First-principles data

| compound | space group | functional | lattice constant a [Å] | lattice constant c [Å] | lab value |
|---|---|---|---|---|---|
| ilmenite (FeTiO3) | - | BEEF-vdW | 5.101 | 14.274 | a = 5.09, c = 14.07 Å (ilmenite) |
| C14 ScOs2 | - | HSE06 hybrid DFT | 5.142 | 8.579 | a = 5.179, c = 8.484 Å (C14) |
| PdTe2 | P-3m1 | RPBE | 4.137 | 5.313 | a = 4.03, c = 5.12 Å |
| hexagonal GaS | - | optB86b-vdW | 3.603 | 15.567 | a = 3.57, c = 15.4 Å (hexagonal) |